{"compound": "Na2 S4 W1", "space_group": "#227", "system": "(110) slab", "method": "DFT-r2SCAN", "surface energy [J/m2]": 0.29}
{"compound": "F1 Li1", "space_group": "#136", "method": "DFT-r2SCAN", "volume [Å³/atom]": 10.3, "observed": "F1 Li1 (Fm-3m): volume 8.17 Å³/atom (diffraction)"}
{"compound": "Mn12As3PTe6", "space_group": "Cm", "method": "r2SCAN+rVV10", "shear modulus [GPa]": 20, "Young's modulus [GPa]": 51}
{"compound": "ordered TiGe0.5Si1.5", "space_group": "#20", "system": "(101) slab", "method": "DFT-r2SCAN", "work function [eV]": 4.30}
{"compound": "CuTiO2", "space_group": "C2/m", "method": "r2SCAN+U", "net moment [μB/atom]": 0.00}
{"compound": "Ge1 Ni1 V6", "space_group": "#200", "system": "pair: Ge Ni", "method": "a learned potential", "cost of the cheapest exchange of two atoms by a learned potential, in cells that it relaxed and DFT didn't [eV]": -0.29, "height of the lowest other order in the smallest cells, or in any if it lies clearly below the crystal, by a learned potential, in cells that it relaxed and DFT didn't [meV per atom]": -20}
{"compound": "SrCO3", "space_group": "P63/mmc", "method": "DFT-r2SCAN", "energy of formation [eV/atom]": -2.31, "observed": "SrCO3 (Pnma): formation enthalpy -1233 kJ/mol, or -2.555 eV/atom (powder, 298.15 K, acid solution calorimetry)"}
{"compound": "Mn4NiSi5", "space_group": "P212121", "method": "DFT-r2SCAN", "net moment [μB/atom]": 0.00}
{"compound": "C2 F6 O1", "space_group": "#5", "method": "QSGW with the vertex", "band gap by QSGW with the vertex [eV]": 15.08, "least direct gap by QSGW with the vertex [eV]": 15.10}
{"compound": "CoAl2TiO6", "space_group": "R-3m", "method": "r2SCAN+U", "density [g/cm³]": 3.83, "energy above competing phases [meV/atom]": 204, "states at Fermi level [per eV per atom]": 0.18}
{"compound": "InGeSb", "space_group": "P31", "method": "r2SCAN+rVV10", "density [g/cm³]": 5.64, "energy above competing phases [meV/atom]": 89, "cohesive energy [eV/atom]": 3.21, "states at Fermi level [per eV per atom]": 0.01}
{"compound": "In1 O4 Pa1", "space_group": "#18", "method": "DFT-r2SCAN", "energy of formation [eV/atom]": -2.96}
{"compound": "chalcopyrite ZnGeSb2", "space_group": "I-42d", "method": "r2SCAN+D4", "volume [Å³/atom]": 28.1}
{"compound": "Li2 N6 Ti3 V1", "space_group": "#12", "method": "DFT-r2SCAN", "density [g/cm³]": 4.49, "energy above competing phases [meV/atom]": 37, "cohesive energy [eV/atom]": 5.68, "states at Fermi level [per eV per atom]": 0.21}
{"compound": "Cr2 S5 Y2", "space_group": "#61", "method": "r2SCAN+rVV10", "energy of formation [eV/atom]": -1.72}
{"compound": "BaHfSnTe5", "space_group": "Pm", "method": "DFT-r2SCAN", "energy of formation [eV/atom]": -0.90}